First-principles data

Crystal  Space group  System  Method  Computed band gap [eV]  experiment
InGaMgO4  R3m  +0.8% biaxial strain in the (0001) plane  DFT (LDA)  2.19  -
rhombohedral Li2AgAsI6  No. 148  at 6 GPa  DFT-r2SCAN  2.02  -
orthorhombic Cd4MgZnSe4Te2  No. 25  at 3 GPa  DFT-PBEsol  0.77  -
trigonal Rb2CuCrI6  No. 164  -  DFT-HSE06  1.38  -
rhombohedral Na2CdSnCl6  No. 146  -  GW (G0W0@HSE06)  4.93  -
tetragonal Ga8As7Sb  No. 121  on the lattice of In8As7Sb  SOGGA  0.00  -
hexagonal CaAg2  No. 191  -  DFT-HSE06  0.00  -
HgN6  P21/c  -0.75% biaxial strain in the (100) plane  HSE06+D3(BJ)  3.68  -
rhombohedral Rh2RuAl4  No. 160  -  DFT-HSE06  0.00  -
hexagonal Ta4ZnTlC2  No. 187  -  DFT-r2SCAN  0.00  -
Ga2TeS  P-3m1  -1.6% uniaxial strain along [1-100]  HSE06+D3  0.63  -
hexagonal La2Pt8NiPd  No. 191  +1% biaxial strain in the (10-10) plane  DFT-HSE06  0.00  -
tetragonal Nb5Se4  No. 87  +0.75% uniaxial strain along [100]  GFN1-xTB (tight binding)  0.00  unstrained Nb5Se4 (I4/m): band gap = 0 eV (a metal, no gap)
monoclinic TiVS3Se  No. 6  -  DFT-HSE06  0.00  -
tetragonal MnFe2Ni  No. 123  -0.8% biaxial strain in the (001) plane  DFT-r2SCAN  0.00  -
beta-Nb2C  P-31m  -  DFT-HSE06  0.00  NbC0.5 (alloy, orthorhombic): band gap = 0 eV (a metal, no gap)